{"compound": "orthorhombic Mg2AsN3", "space_group": "Cmc21", "method": "DFT (PBEsol)", "lowest optical phonon at the zone centre (negative if imaginary) [cm⁻¹]": 181.3, "mean electronic relative permittivity": 4.812, "mean lattice thermal conductivity at 300 K [W/(m K)]": 37.88, "mean lattice thermal conductivity at 300 K with a single isotope of each element [W/(m K)]": 38.97, "long-wavelength refractive index (mean over directions)": 2.194}
{"compound": "orthorhombic AgPdRhTi", "space_group": "Pmmm", "method": "PET-MAD-S 1.6 (machine-learned potential)", "lowest optical phonon at the zone centre (negative if imaginary) [cm⁻¹]": 87.58}
{"compound": "orthorhombic In2Cu2B", "space_group": "Immm", "method": "PET-MAD-S 1.6 (machine-learned potential)", "lowest optical phonon at the zone centre (negative if imaginary) [cm⁻¹]": 89.48}
{"compound": "Sr4Ir4CdInSi2", "space_group": "I4mm", "method": "r2SCAN meta-GGA", "lowest optical phonon at the zone centre (negative if imaginary) [cm⁻¹]": 58.97}
{"compound": "tetragonal CuHfSi2", "space_group": "P4/nmm", "system": "(001) plane strained biaxially by +1.2%", "method": "HSE06 hybrid DFT", "lowest optical phonon at the zone centre (negative if imaginary) [cm⁻¹]": 106.0}
{"compound": "trigonal Ga4P2AsSb", "space_group": "P3m1", "method": "DFT (PBEsol)", "lowest optical phonon at the zone centre (negative if imaginary) [cm⁻¹]": 40.00}
{"compound": "1T-palladium diselenide", "system": "uniaxial ε_[0001] = +2%, ε_⊥ = 0", "method": "r2SCAN meta-GGA", "lowest optical phonon at the zone centre (negative if imaginary) [cm⁻¹]": 139.5}
{"compound": "cubic GaCu2Zr", "space_group": "Fm-3m", "method": "DFT (PBEsol)", "lowest optical phonon at the zone centre (negative if imaginary) [cm⁻¹]": 140.0, "electron-phonon coupling constant λ": 0.481, "electrons' mean free path at 300 K [nm]": 5.646}
{"compound": "SnPtS3Se", "space_group": "Cm", "system": "+3% uniaxial strain along [001], other dimensions held", "method": "HSE06+D3(BJ)", "lowest optical phonon at the zone centre (negative if imaginary) [cm⁻¹]": 94.59}
{"compound": "tetragonal silver aluminum ditelluride", "space_group": "P-4m2", "method": "rVV10", "lowest optical phonon at the zone centre (negative if imaginary) [cm⁻¹]": 35.07}
{"compound": "tetragonal RhIrNiW", "space_group": "I-4m2", "method": "DFT (PBEsol)", "lowest optical phonon at the zone centre (negative if imaginary) [cm⁻¹]": 143.9}
{"compound": "monoclinic PtHgCl6", "space_group": "C2/m", "method": "r2SCAN+D3(BJ)", "lowest optical phonon at the zone centre (negative if imaginary) [cm⁻¹]": 47.58}
{"compound": "cubic copper selenophosphate", "space_group": "P-43m", "method": "HISS", "lowest optical phonon at the zone centre (negative if imaginary) [cm⁻¹]": 53.94}
{"compound": "tetragonal Al3AgSb2Te2", "space_group": "P-4m2", "method": "DFT (PBEsol)", "lowest optical phonon at the zone centre (negative if imaginary) [cm⁻¹]": 33.17}
{"compound": "monoclinic MoO2I2", "space_group": "C2/c", "system": "under 4 GPa pressure", "method": "r2SCAN+rVV10", "lowest optical phonon at the zone centre (negative if imaginary) [cm⁻¹]": 46.72}
{"compound": "orthorhombic ZnCu2SiS2Se2", "space_group": "Fmm2", "system": "(001) plane strained biaxially by -3%", "method": "MACE-MPA-0 (machine-learned potential)", "lowest optical phonon at the zone centre (negative if imaginary) [cm⁻¹]": 70.39}
{"compound": "Si", "space_group": "Ia-3", "system": "at 4.5 GPa", "measured": "Si (Ia-3) at ambient pressure: thermal conductivity 20 W/(m K) (polycrystal, 300 K, measured total)", "method": "r2SCAN meta-GGA", "remark": "metallic, and in good metals electrons carry most of the heat; the lattice part leaves out scattering by electrons, so may be too high", "lowest optical phonon at the zone centre (negative if imaginary) [cm⁻¹]": 170.8, "mean lattice thermal conductivity at 300 K [W/(m K)]": 30.14, "mean lattice thermal conductivity at 300 K with a single isotope of each element [W/(m K)]": 31.02}
{"compound": "monoclinic Nb2SrSe6", "space_group": "C2/m", "method": "SevenNet-0 (machine-learned potential)", "lowest optical phonon at the zone centre (negative if imaginary) [cm⁻¹]": 27.59}
{"compound": "XA-type CoFe2Si", "system": "(001) plane strained biaxially by +1.5%", "method": "DFT (PBEsol)", "lowest optical phonon at the zone centre (negative if imaginary) [cm⁻¹]": 259.7}
{"compound": "rhombohedral Al2InScN4", "space_group": "R-3m", "system": "under 7.5 GPa pressure", "method": "r2SCAN meta-GGA", "lowest optical phonon at the zone centre (negative if imaginary) [cm⁻¹]": 127.2, "lattice thermal conductivity across the c axis at 300 K [W/(m K)]": 18.66}
{"compound": "tetragonal Au2Ta3", "space_group": "I4/mmm", "method": "DFT (PBEsol)", "lowest optical phonon at the zone centre (negative if imaginary) [cm⁻¹]": 95.44}
{"compound": "B11 AgTi", "system": "under uniaxial strain of +1.6% in the [110] direction", "method": "MACE-MPA-0 (machine-learned potential)", "lowest optical phonon at the zone centre (negative if imaginary) [cm⁻¹]": 82.29}
{"compound": "tetragonal Mo2ZrTiSi2", "space_group": "I4mm", "system": "constrained to the TiZrTa2Si2 lattice", "method": "HSE06 hybrid DFT", "lowest optical phonon at the zone centre (negative if imaginary) [cm⁻¹]": 137.0}
{"compound": "tetragonal AgZn5", "space_group": "P4/mmm", "method": "r2SCAN meta-GGA", "remark": "doubtful: two programs disagree under PBEsol", "lowest optical phonon at the zone centre (negative if imaginary) [cm⁻¹]": 51.22}